Task: estimate the GGA-PBEsol result for cubic ScIr₂Ga (Fm3̄m).
Answer: crystal density 14.02 g/cm^3, average nearest-neighbor distance 2.677 Å, cell parameter a 6.183 Å and average of the 8 shortest interatomic distances from the Sc site 2.677 Å

Task: estimate the r²SCAN result for CrGe2 (Fmmm).
Answer: crystal density 8.021 g/cm^3, average nearest-neighbor distance 2.557 Å and average nearest-neighbor distance around Ge (CN = 14) 2.799 Å

Q: What does r²SCAN give for cubic zinc fluorotitanate (Fm3̄m) (+1.5% biaxial strain parallel to (001))?
A: The crystal density is 3.160 g/cm^3, the average nearest-neighbor distance is 1.889 Å, the minimum distance from F to its nearest neighbors is 1.871 Å, the maximum first-shell F–neighbour separation r_max is 2.057 Å and the lattice strain Δd/d_0 of the (001) planes is -0.617 %.

Task: estimate the r²SCAN result for orthorhombic ordered Cs₀.₂Na₀.₈Cl (Immm).
Answer: crystal density 2.482 g/cm^3, average nearest-neighbor distance 2.813 Å, cell parameter a 4.061 Å, b-axis lattice constant 6.276 Å, lattice parameter c 21.11 Å and average of the 6 shortest interatomic distances from the Na site 2.945 Å

Task: estimate the HSE result for rhombohedral NaPS₂ (R3m).
Answer: crystal density 2.657 g/cm^3, average nearest-neighbor distance 2.559 Å, cell parameter a 3.572 Å, lattice parameter c 20.03 Å and average of the 6 shortest interatomic distances from the P site 2.460 Å

Q: What does HSE give for monoclinic ordered Na₁.₂₅Li₀.₇₅S (Pm)?
A: The crystal density is 1.931 g/cm^3, the average nearest-neighbor distance is 2.564 Å, the cell parameter a is 6.838 Å, the b-axis lattice constant is 4.155 Å, the lattice parameter c is 8.023 Å and the conventional unit cell angle β is 95.26 deg.

Q: What does r²SCAN give for elpasolite caesium silver indium chloride?
A: The crystal density is 4.013 g/cm^3, the average nearest-neighbor distance is 2.792 Å, the cell parameter a is 10.51 Å and the average of the 6 shortest interatomic distances from the In site is 2.539 Å.
In experiments on it, a = 10.47 Å (cubic double perovskite (elpasolite), 300 K, powder XRD).

Q: What does r²SCAN give for cubic Ge₃Sb₄ (Fd3̄m)?
A: The crystal density is 5.864 g/cm^3, the average nearest-neighbor distance is 2.718 Å, the cell parameter a is 11.69 Å and the average of the 4 shortest interatomic distances from the Sb site is 2.801 Å.